DFT results

HfZrN2 (P-6m2) by DFT-PBEsol => average volume per atom 12 Å3/atom
Cd₄Mg₂S₃Se₃ (No. 156) by PET-OMat-S (machine-learned potential) => average volume per atom 27 Å3/atom
B₂FeNi (No. 119), +2.4% biaxial strain in the (100) plane by DFT-PBE => average volume per atom 8 Å3/atom
Co₆Ge₃Si₃Ti (No. 187), at 6 GPa by SevenNet-0 (machine-learned potential) => average volume per atom 12 Å3/atom
O3-type CrNaS₂ (No. 166) by PET-OMat-S (machine-learned potential) => average volume per atom 18 Å3/atom [measured: volume = 17.67 Å³/atom (4 K, diffraction)]
Al₅N₆Y (No. 12) by DFT-PBE => average volume per atom 10 Å3/atom
Se₄SnW (No. 10), at 1 GPa by rev-vdW-DF2 => average volume per atom 23 Å3/atom
CdTe₂Zn (No. 115), -0.8% uniaxial strain along [001] by MS2 => average volume per atom 31 Å3/atom
ScBa2NbO6 (P4/mmm), -1.6% biaxial strain in the (001) plane by DFT (LDA) => average volume per atom 13 Å3/atom
CHfMo (No. 156) by PET-OMAD-S (machine-learned potential) => average volume per atom 14 Å3/atom
BrN₂PTa₂ (No. 7) by PET-OMAD-S (machine-learned potential) => average volume per atom 19 Å3/atom
SnTe2 (Pa-3) by DFT (r2SCAN) => average volume per atom 37 Å3/atom
InTe (P-6m2) by SevenNet-l3i5+D3(BJ) (machine-learned potential) => average volume per atom 35 Å3/atom [measured: InTe (Fm-3m): volume = 29.22 Å³/atom (diffraction)]
Tl (No. 229) by SCAN => average volume per atom 29 Å3/atom [measured: volume = 29.25 Å³/atom (diffraction)]
NiS₅Ta₂ (No. 63), +1% biaxial strain in the (010) plane by PBE+D3(BJ) => average volume per atom 19 Å3/atom
GeSi₃Ti₂ (No. 39) by DFT-PBEsol => average volume per atom 14 Å3/atom